{"formula": "CsNaSnF₆", "sg": "#156", "measured": "CsNaSnF6 (Pbcn): volume 17.40 Å³/atom (diffraction)", "xc": "DFT (PBEsol)", "average volume per atom [A^3/atom]": 17.6}
{"formula": "ordered TiSi₀.₅Ge₀.₅", "sg": "#47", "xc": "DFT (PBEsol)", "average volume per atom [A^3/atom]": 14.9}
{"formula": "MgGd2Ge2", "sg": "P4/mbm", "measured": "volume 22.77 Å³/atom (diffraction)", "xc": "PBE+U", "average volume per atom [A^3/atom]": 23.3}
{"formula": "PbGeTi₂O₆", "sg": "#123", "case": "at 10 GPa", "xc": "DFT (PBEsol)", "average volume per atom [A^3/atom]": 11.2}
{"formula": "tetragonal LaOCl", "sg": "P4/nmm", "measured": "volume 19.46 Å³/atom (diffraction)", "xc": "DFT (PBEsol)", "average volume per atom [A^3/atom]": 18.9}
{"formula": "CuGaF₄", "sg": "#65", "xc": "PBE+D3", "average volume per atom [A^3/atom]": 12.7}
{"formula": "Rb₂TaCl₆", "sg": "#225", "xc": "PET-OMat-S (machine-learned potential)", "average volume per atom [A^3/atom]": 30.4}
{"formula": "ferroelectric lithium niobate", "sg": "#161", "measured": "volume 10.62 Å³/atom (diffraction)", "xc": "PW91", "average volume per atom [A^3/atom]": 11.0}
{"formula": "1T-HfSe2", "sg": "P-3m1", "xc": "PBE+D3(BJ)", "average volume per atom [A^3/atom]": 24.2}
{"formula": "NaSr₂LaTi₄O₁₂", "sg": "#111", "xc": "revPBE+U", "average volume per atom [A^3/atom]": 12.3}
{"formula": "Sb₂Te₃ (antimony telluride)", "sg": "#166", "measured": "volume 31.97 Å³/atom (302 K, diffraction)", "xc": "optB88-vdW", "average volume per atom [A^3/atom]": 34.4}
{"formula": "W7Mo", "sg": "C2/m", "case": "-1.6% uniaxial strain along [010]", "xc": "GFN1-xTB (tight binding)", "average volume per atom [A^3/atom]": 17.1}